Calculated properties

ordered Si₀.₅Ge₀.₅ (#187), +0.8% biaxial strain in the (10-10) plane
functional: GFN1-xTB (tight binding)
remark: without LO-TO splitting
top optical phonon: 429 cm⁻¹
experimental value: Si0.5Ge0.5 (diamond-type random alloy, Fd-3m): highest zone-centre phonon 490 cm⁻¹ (film, 300 K, Raman scattering)

ordered Cd₀.₅Zn₀.₅Se₀.₅Te₀.₅ (#156)
functional: PET-MAD-S 1.6 (machine-learned potential)
remark: without LO-TO splitting
top optical phonon: 201 cm⁻¹

VTa₂Si₆ (#21)
functional: MACE-MPA-0 (machine-learned potential)
remark: without LO-TO splitting
top optical phonon: 409 cm⁻¹

GaAlNAs (P3m1)
functional: DFT-PBEsol
remark: without LO-TO splitting
top optical phonon: 657 cm⁻¹